Computed values

Within HLE16, rhombohedral BiKSe₂ [R3m, no. 160] is found to have an orientationally averaged effective hole mass (harmonic average) of 1.869 m₀.

The (110) surface of HfV2O6 [C2/m] (9.7 Å film) was studied in AM05, where its calculated band gap Eg equals 0.2 eV.

Within r2SCAN, the (110) tetragonal Ni₂MnSc₃ surface [P4/mmm, no. 123] (film thickness 6.6 Å) is found to have a calculated band gap Eg of 0.0 eV.

Within LDA, orthorhombic PbCaGeO₄ [Fdd2, no. 43] is found to have an orientationally averaged effective hole mass (harmonic average) of 1.374 m₀.

The neutral V_W defect (site 2 of 3) in cubic W₅Nb₁₁ [Pm-3m, no. 221] (32-atom host supercell, W-rich regime) was studied in PBEsol, where its defect formation energy equals 3.5 eV.

Within TM, the Hg_Cu defect (site 1 of 2) in triclinic AlInCu₂S₃Se [P1, no. 1] (substitution level 1/8) (remark: doubtful: it includes the strain energy of another functional's geometry) is found to have a substitution energy E_sub of 1.4 eV.

Within r2SCAN, Zr substituting for Hf in Al4Hf2NbC6 [R-3m] (1 in 8) is found to have a lattice constant a of 3.291 Å, a lattice parameter c of 48.61 Å, a ⟨dNN⟩ (dopant site, 6-fold coordination) of 2.348 Å and an atomic volume change ΔΩ/Ω0 of 0.191 %.

Within r2SCAN, the Sb_P defect in beta′-NiLiPO₄ (substitution level 1/6) (remark: doubtful: two programs disagree under PBEsol) is found to have a calculated widest band gap in the vicinity of the Fermi level of 2.301 eV and a calculated HOMO-LUMO gap of 2.301 eV. When undoped NiLiPO4 (Pnma) is measured, the optical gap is 5.1 eV (powder, main absorption edge in diffuse reflectance).

Within r2SCAN+rVV10, Mn substituting for Mo in beta-MoB2 [R-3m] (1 in 8) is found to have a density of states within about 0.4 eV of the Fermi energy of 0.294 states/eV per atom.

Within MACE-MPA-0 (machine-learned potential), Nb4Se3S5 [Cm] (remark: doubtful: it includes the strain energy of another functional's geometry) is found to have an energy relative to the composition-weighted average of NbSe₂ and NbS₂ in their P-3m1 forms of -6.040 meV/atom.

the (100) tetragonal Sn₃FeCa surface [I4mm, no. 107] (film thickness 4.7 Å) was studied in SCAN+rVV10 (remark: doubtful: it includes the strain energy of another functional's geometry), where its E_surf equals 0.7 J/m².

Within r2SCAN, SnSi4CGe4 [P1] is found to have a density of 4.497 g cm⁻³, a mean nearest-neighbour distance of 2.187 Å, a lattice constant a of 5.426 Å, a b-axis length of 6.555 Å, a lattice parameter c of 6.620 Å and a mean nearest-neighbour distance of Si of 2.039 Å.

Within AM05, a neutral Ga vacancy (site 4 of 4) in Ga4Al3AsSb6 [P1] (42-atom cell) (remark: doubtful: the moment doesn't fit the electron count, so bands are partly filled on this k-mesh) is found to have a cell spin magnetic moment of 1.166 μB and a maximum site-projected spin moment of 0.206 μB.

The neutral v_Hf defect in a sheet of VHfS₂Se₂ (36-atom cell, μi = μi(pure element)) was studied in LDA (remark: doubtful: it includes the strain energy of another functional's geometry), where its defect formation energy equals 5.9 eV.

orthorhombic Ag₂GeS₂Se [Cmc2₁, no. 36] was studied in WC, where its orientationally averaged effective hole mass (harmonic average) equals 0.812 m₀.

CaPdMnGe2 [I-4m2] was studied in MS0 (remark: doubtful: it includes the strain energy of another functional's geometry), where its formation energy equals -0.6 eV per atom.